* 1T-HfS2 in P-3m1, #164: PBEsol calculated band gap 0.75 eV; vs lab value: band gap = 1.96 eV
* InGa3As2Sb2 in Pm: LDA calculated band gap 0.00 eV
* WTaSe2Te2 in P-6m2, #187: LDA calculated band gap 0.00 eV
* Ga5SbN4As2 in P3m1, #156: HSE06 calculated band gap 0.00 eV
* PbV2O6 in C2/m, #12: HSE06 calculated band gap 3.30 eV; vs lab value: PbV2O6 (Pnma): band gap = 2.6 eV
* Na2Zn2O3 in P43212, #96, (100) biaxial strain, ε = +1%: r2SCAN calculated band gap 1.76 eV
* WMoS4 in P-6m2, -3% biaxial strain in the (0001) plane: GW (G0W0@PBE) calculated band gap 1.34 eV; vs lab value: unstrained WMoS4 (alloy, P63/mmc): band gap = 1.4 eV (photoluminescence at ambient conditions)
* BaMnAsCl in Cm, #8, (001) biaxial strain, ε = +2.4%: HSE06 calculated band gap 1.93 eV